{"compound": "ordered Si0.375Ge0.625", "space_group": "Pmm2, No. 25", "method": "Tersoff (force field)", "remark": "without LO-TO splitting", "top optical phonon [cm⁻¹]": 496}
{"compound": "In2Ga2AlAs5", "space_group": "R3m", "method": "PET-OMat-S (machine-learned potential)", "bulk modulus [GPa]": 55}
{"compound": "ordered Ba0.5Sr0.5ZrO3", "space_group": "P4/mmm, No. 123", "method": "DFT-PBEsol", "density [g/cm³]": 5.830, "mean distance to the nearest neighbour [Å]": 2.240, "lattice constant a [Å]": 4.154, "lattice constant c [Å]": 8.307, "mean distance from the Zr site to its 6 nearest neighbours [Å]": 2.077}
{"compound": "MnP-type nickel monosilicide", "space_group": "Pnma, No. 62", "system": "-1% strain applied along the [010] axis", "method": "DFT-PBEsol", "volume [Å³ per atom]": 11.8, "expt.": "unstrained NiSi (Pnma): volume = 12.09 Å³/atom (diffraction)"}
{"compound": "realgar (arsenic monosulfide)", "space_group": "P2_1/c, No. 14", "system": "sheared by +3.6% between the [010] and [001] axes", "method": "r²SCAN+D3(BJ)", "mean distance to the nearest neighbour [Å]": 2.239, "shortest distance from S to its first shell of neighbours [Å]": 2.236, "longest distance from S to its first shell of neighbours [Å]": 2.255}
{"compound": "Sr4ScNbO8", "space_group": "C2/m, No. 12", "method": "DFT-PBE", "volume [Å³ per atom]": 15.0}
{"compound": "ordered Hf0.5Zr0.5NF", "space_group": "P-4m2, No. 115", "system": "+2% strain applied along the [110] axis", "method": "PET-MAD-S 1.6 (machine-learned potential)", "volume [Å³ per atom]": 11.6}
{"compound": "In2AlAs3", "space_group": "I-4m2, No. 119", "method": "rev-vdW-DF2", "volume [Å³ per atom]": 27.4}